First-principles data

Calculations on MnFe2Ga (space group Fm-3m) (on the lattice of MnFe2Si) with PBEsol+SOC yield a density of states within about 0.2 eV of the Fermi level of 0.392 states/eV per atom, a largest spin moment on one atom of 2.191 μB and a largest orbital moment on one atom, in size of 0.006 μB.
Calculations on Al2CO (space group I-42d) with DFT-PBEsol yield a bulk modulus of 159 GPa.
With DFT-r2SCAN, we obtain for Rb2GeF2Cl4 (space group I4/mmm) (on the lattice of Cs2GeF2Cl4) a lowest optical phonon at the zone centre (negative if imaginary) of -33.67 cm⁻¹, a mean electronic relative permittivity of 2.272, a long-wavelength refractive index (mean over directions) of 1.507 and a birefringence (extraordinary less ordinary index) of -0.080.
With rMS-RPBEl, we obtain for CuV2O6 (space group P-1) (remark: doubtful: it includes the strain energy of another functional's geometry) a formation energy of -1.8 eV/atom.
Calculations on BaAu2BAs (space group I4mm) with DFT-HSE06 yield a density of states within about 0.2 eV of the Fermi level of 0.269 states/eV per atom.
With PET-OMAD-S (machine-learned potential), we obtain for ZnTlAlSeTe3 (space group P1) a lowest optical phonon at the zone centre (negative if imaginary) of 49.67 cm⁻¹.
Calculations on MnRh4 (space group I4/m) with DFT-PBEsol (remark: not the ground state) yield a density of states within about 0.2 eV of the Fermi level of 1.145 states/eV per atom, a spin polarisation near the Fermi level of 27.10 %, a shear modulus (Hill average) of 141.7 GPa, a Young's modulus (Hill average) of 356.3 GPa, an elastic constant C11 of 409.8 GPa and an elastic constant C12 of 152.8 GPa.
Calculations on MgZrN2 (space group I4_1/amd) (-1% biaxial strain in the (001) plane) with AM05 yield an energy relative to the unstrained cell of 3.388 meV/atom and a mean in-plane stress, positive in tension of -4.709 GPa.
With SevenNet-l3i5 (machine-learned potential), we obtain for MgCN2 (space group P6_3/mmc) (-1.2% uniaxial strain along [1-100]) a volume of 11 Å³/atom.
Calculations on RbCu2VS4 (space group Ama2) with DFT-PBEsol yield a calculated smallest direct gap of 1.228 eV. In experiments on RbCu2VS4 (Ama2), the band gap is 1.45 eV (optical measurement).
Calculations on FeRh2In (space group P4/mmm) (-4.5% uniaxial strain along [100]) with DFT-HSE06 yield a magnetic moment of 1.3 μB/atom.
Calculations on InAl4P4Sb (space group R3m) with DFT-PBEsol yield an elastic Debye temperature of 389.2 K.